ordered Nb0.5Ta0.5TiSi2 (Pmmm, no. 47)
functional: PET-OMAD-S (machine-learned potential)
V/N: 14.9 Å3/atom

AgNaCl2 (Amm2, no. 38)
functional: PBE
direction-averaged hole mass mh (harmonic mean): 1.504 m0

InAlN2 (I-42d), +2.4% biaxial strain in the (001) plane
functional: HSE06@PBE
computed bandgap energy: 2.30 eV
lab value: Al0.5In0.5N (alloy, wurtzite, P63mc): optical gap = 2.56 eV (film, sputtered on sapphire, degenerate n-type 10^20-10^21 cm-3, Burstein-Moss shifted)

NiP2 (Pnnm, no. 58)
functional: PET-OMat-S (machine-learned potential)
V/N: 13.9 Å3/atom
lab value: NiP2 (C2/c): volume = 14.59 Å³/atom (diffraction)

ordered Ge0.5Si2.5N4 (Pm, no. 6)
functional: WC
computed bandgap energy: 4.04 eV

NbTiGe2Si2 (C2, no. 5)
functional: PET-OMat-S (machine-learned potential)
E_f: -0.44 eV per atom

TiSnSrBaO6 (Pmmm, no. 47)
functional: PBEsol
electron effective mass: 0.40 m0

rutile TiO2 (P4_2/mnm, no. 136), +3% (100) biaxial strain
functional: PET-MAD-S 1.6 (machine-learned potential)
lowest optical phonon frequency at Γ (imaginary shown as negative): -197.2 1/cm

MgZnO2 (P-6m2), -2.25% biaxial strain in the (10-10) plane, other dimensions held
functional: r2SCAN+D3(BJ)
electron effective mass: 0.29 m0

BiPb11 (Pmm2, no. 25), uniaxial [001] strain of -0.8%
functional: PBEsol
remark: doubtful: the k-mesh, or the interpolation on it, may be too coarse
average transverse strain: 0.210 %

CoNi4Si10 (R-3m), -2.25% uniaxial strain along [0001]
functional: MACE-MPA-0 (machine-learned potential)
E_strained − E_unstrained: 4.178 meV/atom
uniaxial tensile stress (negative in compression): -4.602 GPa

orthorhombic perovskite NbKO3
functional: GW (G₀W₀@PBE)
computed bandgap energy: 3.23 eV